First-principles data

Experiment gives Sb (R-3m) a volume of 30.20 Å³/atom (diffraction). When tetragonal Sb in #141 is calculated with DFT (r2SCAN), the volume is 29 Å³ per atom. When HfZrN2 in P3m1 is calculated with DFT (PBEsol), the volume is 12 Å³ per atom. Measurements on unstrained SiO2 (P3121) find a volume of 12.56 Å³/atom (diffraction). When alpha-quartz SiO₂ in #154 (-2% isotropic strain within the (0001) plane) is calculated with non-SCC DFTB (tight binding), the volume is 12 Å³ per atom. When GeTiO4 in P-3m1 (P-3m1 order with 25% unlike pairs) is calculated with DFT (PBEsol), the volume is 22 Å³ per atom. Measurements on ZrC (Fm-3m) find a volume of 12.98 Å³/atom (298 K, diffraction). When rhombohedral ZrC in #160 is calculated with MACE-MPA-0 (machine-learned potential), the volume is 16 Å³ per atom. We ran SevenNet-0 (machine-learned potential) on tetragonal Al₂CuCo in #123 (at p = 2.5 GPa) and found that its volume is 12 Å³ per atom. As measured, unstrained Sb2S3 (Pnma) has a volume of 24.38 Å³/atom (293 K, diffraction). When rhombohedral Sb₂S₃ in #166 (-0.5% isotropic strain within the (0001) plane) is calculated with PBE+D3(BJ), the volume is 24 Å³ per atom. As measured, In2O3 (R-3c) has a volume of 12.61 Å³/atom (diffraction). When corundum-type In₂O₃ is calculated with CHGNet 0.3.0 (machine-learned potential), the volume is 13 Å³ per atom. When ZnGaS2Cl in P2/m (at 4.5 GPa) is calculated with DFT (PBE), the volume is 19 Å³ per atom. Experimentally, unstrained Mg2GeO4 (Fd-3m) has a volume of 10.01 Å³/atom (diffraction). When Mg2GeO4 in P-3m1 (-0.8% uniaxial strain along [11-20]) is calculated with rigid-ion Morse (force field), the volume is 11 Å³ per atom. When Y4MgZnS8 in F-43m is calculated with DFT (r2SCAN), the volume is 24 Å³ per atom. We ran PET-OMAD-S+D3(BJ) (machine-learned potential) on hexagonal InB₅N₆ in #189 (at p = 2 GPa) and found that its volume is 10 Å³ per atom. When monoclinic Ni₃IrGe₂Si₂ in #6 (at p = 3 GPa) is calculated with DFT (PBE), the volume is 13 Å³ per atom. We ran DFT (PBE) on HfZrTi2O8 in C222 (+1.5% biaxial strain in the (001) plane) and found that its volume is 13 Å³ per atom. We ran DFT (PBEsol) on tetragonal NaAs in #123 and found that its volume is 20 Å³ per atom. When GeSi2O6 in C222 is calculated with DFT (PBEsol), the volume is 15 Å³ per atom. When monoclinic NbTiO₄ in #4 is calculated with SevenNet-0 (machine-learned potential), the volume is 12 Å³ per atom. We ran DFT (r2SCAN) on La2FeAlO6 in Fm-3m (at 5 GPa) and found that its volume is 11 Å³ per atom. When HfZr4N5 in C2/m is calculated with DFT (PBE), the volume is 12 Å³ per atom. We ran DFT (PBE) on ZrNbTi2O8 in C222 and found that its volume is 13 Å³ per atom. We ran DFT (PBEsol) on Na5InSe2S2 in P21 (+1% uniaxial strain along [001]) and found that its volume is 25 Å³ per atom. In experiments on In3Y (Pm-3m), the volume is 24.33 Å³/atom (diffraction). When AuCu3-type In₃Y in #221 is calculated with SevenNet-0 (machine-learned potential), the volume is 25 Å³ per atom. We ran PET-OMAD-S (machine-learned potential) on cubic Pt₂La₂O₇ in #227 and found that its volume is 13 Å³ per atom. In the lab, TaC (Fm-3m) shows a volume of 11.04 Å³/atom (diffraction). When WC-type TaC in P-6m2 is calculated with SevenNet-0 (machine-learned potential), the volume is 12 Å³ per atom. Experimentally, unstrained PtHfSi (Pnma) has a volume of 15.91 Å³/atom (diffraction). When cubic PtHfSi in #216 (uniaxial strain ∥ [001]: +3%) is calculated with rev-vdW-DF2, the volume is 19 Å³ per atom. When orthorhombic Au₂LiNaGe₂ in #44 (+0.8% isotropic strain within the (100) plane) is calculated with PET-OMat-S (machine-learned potential), the volume is 20 Å³ per atom. In experiments on V2O5 (Pmmn), the volume is 12.91 Å³/atom (diffraction). When V2O5 in Cmmm is calculated with DFT (PBE), the volume is 12 Å³ per atom. When GaB2P3 in I-4m2 is calculated with DFT (PBEsol), the volume is 14 Å³ per atom. We ran DFT (PBEsol) on orthorhombic WRuO₅ in #38 (+1.5% isotropic strain within the (100) plane) and found that its volume is 13 Å³ per atom. We ran DFT (PBEsol) on trigonal InAu₂Pd in #156 (at p = 8 GPa) and found that its volume is 17 Å³ per atom. When tetragonal Ru₂SrAs₂ in #139 (uniaxial strain ∥ [100]: -3%) is calculated with DFT-LDA, the volume is 19 Å³ per atom. When monoclinic InSe in #12 (at p = 0.5 GPa) is calculated with PET-OMat-S+D3(BJ) (machine-learned potential), the volume is 24 Å³ per atom.